AuRbCsCl (R3m) | HSE06 hybrid DFT | calculated minimum vertical band gap 3.635 eV | orientationally averaged effective hole mass (harmonic average) 2.726 m_0
β-SbO2 (C2/c) | r2SCAN meta-GGA | calculated minimum vertical band gap 2.764 eV [measured: SbO2 (Pna21): band gap 3.26 eV (powder, UV-vis absorption at room temperature)]
PtS2 (Pbca), sheet, 3 layers | sX-LDA | calculated minimum vertical band gap 2.351 eV
In2S3 (Cmc21), sheet, 1 layer | HSE06+D3 | calculated minimum vertical band gap 2.964 eV [measured: bulk In2S3 (β, I41/amd): smallest direct gap 2.03 eV (300 K, optical)]